Calculated properties

We ran r²SCAN+rVV10 on In3GaSe3S (space group P3m1) (-1.5% biaxial strain in the (0001) plane) and found that its lowest optical phonon frequency at Γ (imaginary shown as negative) is 17.96 cm-1.
We ran PBE+D3(BJ) on GeSbSe (space group Pnna) (+1.5% biaxial strain in the (001) plane) and found that its strain energy is 2.354 meV per atom and its mean in-plane normal stress in the tension-positive convention is 0.901 GPa.
When ordered In0.4Ga0.6P0.6As0.4 (space group Cm) is calculated with PET-OMAD-S+D3(BJ) (machine-learned potential), the formation energy per atom is -0.2 eV per atom.
When Zr3Si3N8 (space group R3) (-0.5% strain applied along the [0001] axis) is calculated with PBE0@PBE, the theoretical band gap E_g is 4.5 eV.
When BaPbZr2O6 (space group Pmm2) is calculated with DFT (PBEsol), the volume is 15 Å³/atom.
We ran PET-OMat-S (machine-learned potential) on NiCdSn8 (space group C222) and found that its formation energy per atom is 0.0 eV per atom.
When rock-salt cadmium telluride (space group Fm-3m) is calculated with MACE-MPA-0 (machine-learned potential), the isotropic shear modulus μ (Hill approximation) is 18.98 GPa, the modulus of elasticity (Hill average) is 49.82 GPa, the energy difference ΔE with respect to the wurtzite phase is 179.9 meV per atom, the ν (Hill average) is 0.312, the longitudinal wave speed c_L in a polycrystal is 3.180 km/s and the transverse elastic wave velocity in the polycrystal is 1.662 km/s. As measured, CdTe (F-43m) has a shear modulus of 14.2 GPa and a Young's modulus of 36.5 GPa (polycrystal, 298 K, hot-pressed Irtran). As measured, CdTe (zincblende, F-43m) has a Poisson's ratio of 0.41, a longitudinal speed of sound of 3.4 km/s (300 K) and a transverse speed of sound of 1.7 km/s (300 K).
We ran DFT-LDA on cubic potassium hexafluorosilicate (space group Fm-3m) (biaxially strained by +3% in the (001) plane, cell otherwise fixed) and found that its theoretical minimum vertical band gap is 7.690 eV. Measurements on unstrained K2SiF6 (Fm-3m) find an optical gap of 9.6 eV (powder, 7.3 K, exciton peak in synchrotron VUV luminescence excitation spectrum).
We ran hybrid DFT (HSE06) on SrPbZrTiO6 (space group P4mm) (+3% strain applied along the [001] axis) and found that its theoretical band gap E_g is 3.3 eV.
When TaSiC2 (space group P3m1) (P3m1 configuration, 38% heteroatomic pairs) is calculated with RPBE (remark: doubtful: it includes the strain energy of another functional's geometry), the total energy with respect to the P63mc-ordered phase is -38.43 meV per atom.
We ran hybrid DFT (HSE06) on a two-dimensional crystal of ordered As2S1.5Se1.5 and found that its theoretical band gap E_g is 1.2 eV.
We ran DFT (r2SCAN) on cubic Mn3Ga (space group Fm-3m) (remark: not the ground state; doubtful) and found that its volume is 15 Å³/atom.